Compound; Symmetry; Method; Bulk modulus in HSE06 [GPa]; Shear modulus in HSE06 [GPa]; Young's modulus in HSE06 [GPa]; experiment
spinel CdO₄Rh₂; -; HSE06 hybrid DFT; 196; 55; 151; -
triclinic CuO₄W; -; HSE06 hybrid DFT; 99; 53; 135; bulk modulus = 139 GPa (triclinic cuproscheelite, high-pressure powder x-ray diffraction)
Al₂O₄Zn spinel; No. 227; HSE06 hybrid DFT; 212; 111; 283; bulk modulus = 204 GPa (spinel, powder, 298 K, isothermal, 3rd-order Birch-Murnaghan fit, K' free, high-pressure X-ray diffraction), shear modulus = 95.1 GPa (gahnite, Voigt-Reuss-Hill average, Brillouin scattering), Young's modulus = 242 GPa (spinel, ceramic, fully dense)
SrTeO4; Pbcn; HSE06 hybrid DFT; 83; 36; 95; -